Simulation summary

Compound & Symmetry & Case & experimental value & Functional & Remark & Result \\
\hline
MgBeCd$_{2}$Te$_{4}$ (magnesium beryllium cadmium telluride) & P1 & - & - & HSE06 & - & calculated widest gap near the Fermi level 2.213 eV; calculated gap between filled and empty levels 2.213 eV \\
chalcopyrite AlAgTe$_{2}$ & - & Fe$_\text{Al}$ center, 1/8 substitution & undoped AlAgTe2 (chalcopyrite, I-42d): band gap = 2.27 eV (direct) & r2SCANh & doubtful & calculated widest gap near the Fermi level 1.105 eV \\
W3MoSe3Te5 & Cm & Bi substituting for Se (site 3 of 3), 1 in 6 & - & M06-SX & - & calculated widest gap near the Fermi level 0.763 eV; calculated gap between filled and empty levels 0.000 eV \\
ZrCuSiAs-type ZnLaAsO & P4/nmm & - & band gap = 1.5 eV (tetragonal ZrCuSiAs-type, quoted from earlier work) & HSE06 & - & calculated widest gap near the Fermi level 1.348 eV; calculated gap between filled and empty levels 1.348 eV \\